Ni₂FeSe₄ (C2/m) by r²SCAN (remark: doubtful) => cell volume per atom 17.8 A^3/atom
calcium fluoride (Fm3̄m), ε_[110] = -1%, uniaxial by r²SCAN => cell volume per atom 13.4 A^3/atom; vs experiment: unstrained CaF2 (Fm-3m): volume = 13.59 Å³/atom (diffraction)
PbIn₂MgCl₆ (R3) by HSE06 => cell volume per atom 29.8 A^3/atom
Mn₂Sr₂OSe₂F₂ (I4/mmm) by r²SCAN+rVV10 => cell volume per atom 17.7 A^3/atom
PdCoZr₄ (P4/mmm) by r²SCAN => cell volume per atom 19.4 A^3/atom
In₃P₂ (R3̄m) by r²SCAN+D3(BJ) => cell volume per atom 22.0 A^3/atom
ZnHgCa₂S₄ (R3m) by PET-MAD-S 1.6+D3(BJ) (machine-learned potential) => cell volume per atom 26.3 A^3/atom
Ga₅InNP₄As (R3) by LC-ωPBE => cell volume per atom 18.9 A^3/atom
RuRb₂ClBr₅ (I4mm) by PET-OMat-S (machine-learned potential) => cell volume per atom 33.4 A^3/atom
Al₃B₂P₃As₂ (R3m) by HSEsol => cell volume per atom 17.4 A^3/atom
Na2ThP2 (P-3m1), +3% uniaxial strain along [0001] by r²SCAN => cell volume per atom 25.0 A^3/atom
2H-tungsten diselenide (P6₃/mmc), P = 1 GPa by vdW-DF => cell volume per atom 22.6 A^3/atom; vs experiment: WSe2 (P63/mmc) at ambient pressure: volume = 20.15 Å³/atom (diffraction)
ordered Mg₀.₇₅Zn₀.₂₅O (R3̄m) by rSCAN => cell volume per atom 9.3 A^3/atom
AlCu₂S₃ (Cm) by MACE-MPA-0 (machine-learned potential) => cell volume per atom 18.5 A^3/atom
In2Te (R-3m), at 4 GPa by HISS+SOC => cell volume per atom 27.6 A^3/atom
WAl5 (R-3c) by PET-OMAD-S (machine-learned potential) => cell volume per atom 15.2 A^3/atom